Within revPBE0, AgAuIn2S4 (I-4) is found to have a cell volume per atom of 25 A^3/atom. Al4Rh2Ru4NbTi (C2/m) was studied in DFT-LDA, where its DOS near E_F (about ±0.4 eV) equals 0.312 states/eV per atom. MoWTaAs3 (R3) was studied in PET-OMat-S (machine-learned potential), where its lowest optical phonon frequency at Γ (imaginary shown as negative) equals 117.6 cm⁻¹. Within PET-OMAD-S (machine-learned potential), In4Pt3 (Cmmm) is found to have an arithmetic mean of the Voigt and Reuss shear moduli of 33.58 GPa, an aggregate Young's modulus Y (VRH) of 92.20 GPa, a VRH Poisson's ratio of 0.373, an aggregate compressional wave velocity V_P of 3.580 km s⁻¹, a transverse sound velocity v_t of the polycrystalline aggregate of 1.612 km s⁻¹ and a Θ_D (elastic) of 202.2 K. NbTiHfGe (P4mm) was studied in MACE-MPA-0 (machine-learned potential), where its lowest optical phonon frequency at Γ (imaginary shown as negative) equals 101.9 cm⁻¹. RaPH (R3m) was studied in r2SCAN+D3(BJ), where its average high-frequency dielectric constant equals 5.551 and its directionally averaged long-wavelength refractive index equals 2.356. Ga2AlN2P (Imm2) (+1.5% biaxial strain in the (100) plane) was studied in HSE06 hybrid DFT, where its theoretical electronic band gap equals 0.8 eV. ScTeBr (C2/m) was studied in BEEF-vdW, where its hole eff. mass (directional harmonic avg.) equals 0.702 mₑ. ordered LiMg0.5Zn0.5As (P-4m2) (superlattice with 2/2 periodicity) was studied in GW (G0W0@HSE06), where its theoretical electronic band gap equals 2.0 eV. Within r2SCAN meta-GGA, L12 Al3Ti (Pm-3m) (biaxial ε_∥ = +1%, (001) plane) is found to have a cell volume per atom of 16 A^3/atom. Ru3AlTa (Cmcm) was studied in DFT-LDA, where its DOS near E_F (about ±0.2 eV) equals 0.671 states/eV per atom. TiGeSi (P4/mmm) (constrained to the WGeSi lattice) was studied in HSE06 hybrid DFT, where its DOS near E_F (about ±0.2 eV) equals 0.636 states/eV per atom. When TiCs2Cl6 (Fm-3m) is measured, the formation enthalpy is -1797 kJ/mol. Within DFT (PBEsol), vacancy-ordered double perovskite TiCs2Cl6 is found to have a heat of formation of -1.9 eV/atom. Experiment gives unstrained Nb2SrBa3O9 (P63/mmc) a volume of 16.33 Å³/atom (diffraction). Nb2SrBa3O9 (P-3m1) (biaxial ε_∥ = -3%, (10-10) plane) was studied in r2SCAN meta-GGA, where its cell volume per atom equals 15 A^3/atom. CaEuPdPtGe6 (Amm2) was studied in PET-OMat-S (machine-learned potential), where its arithmetic mean of the Voigt and Reuss shear moduli equals 22.68 GPa, its aggregate Young's modulus Y (VRH) equals 61.91 GPa, its highest Γ-point phonon frequency of the simulation cell equals 240.8 cm⁻¹, its enthalpy of mixing ΔH_mix from the Amm2 end members Eu2PdPtGe6 and Ca2PdPtGe6 equals 0.902 meV per atom, its VRH Poisson's ratio equals 0.365 and its aggregate compressional wave velocity V_P equals 3.764 km s⁻¹. Within DFT (PBEsol), ZnSnCaSb2 (Cmc21) is found to have a cell volume per atom of 26 A^3/atom.